Formula  Space group  System  Method  Average volume per atom [Å^3/atom]  lab value
rutile TiO2  P42/mnm  -1% uniaxial strain along [100]  GFN1-xTB (tight binding)  9.2  unstrained TiO2 (P42/mnm): volume 10.40 Å³/atom (diffraction)
Mg2AsI  P3m1  ε_biax = -1.5% in the (10-10) plane  GGA-PBEsol  25.8  -